Calculated properties

Calculations on tetragonal Pt6FeNi7 in P4/mmm with PET-OMat-S (machine-learned potential) yield a formation energy of 0.0 eV per atom.
Calculations on orthorhombic Si4C3Ge in Amm2 (ε_[001] = -2%, uniaxial) with DFT (PBEsol) yield a volume of 12 Å³ per atom.
With rev-vdW-DF2, we obtain for trigonal Ge2SbGaTe5 in P3m1 a lattice constant a of 4.195 Å, a lattice constant c of 16.77 Å, a density of 6.334 g/cm³, a mean distance to the nearest neighbour of 2.928 Å, a shortest distance from Ge to its first shell of neighbours of 2.934 Å and a longest distance from Ge to its first shell of neighbours of 3.004 Å.
With DFT (PBEsol), we obtain for monoclinic In2Ga2AsSb3 in Cm (+1% (001) biaxial strain) a longest distance from Ga to its first shell of neighbours of 2.685 Å and a strain normal to the (001) plane of -0.867 %.
Calculations on rhombohedral InGaPAs in R3m (ε_[0001] = +0.75%, uniaxial) with DFT (PBEsol) yield a lattice constant a of 4.062 Å, a lattice constant c of 20.27 Å, a density of 4.995 g/cm³, a mean distance to the nearest neighbour of 2.476 Å, a shortest distance from Ga to its first shell of neighbours of 2.451 Å and a longest distance from Ga to its first shell of neighbours of 2.451 Å.
Calculations on kalsilite KAlSiO4 in P31c (-3% (0001) biaxial strain) with DFT (PBEsol) yield a volume of 14 Å³ per atom. Experimentally, unstrained KAlSiO4 (P31c) has a volume of 14.32 Å³/atom (diffraction).
Calculations on hexagonal Ni6BSn2 in P-62m with DFT-LDA yield a formation energy of -0.2 eV per atom.
Calculations on HfPtSi in Pnma (-1.5% uniaxial strain along [001]) with PET-OMat-S+D3(BJ) (machine-learned potential) yield an energy relative to the unstrained cell of 3.498 meV/atom and a uniaxial stress, positive in tension of -4.765 GPa.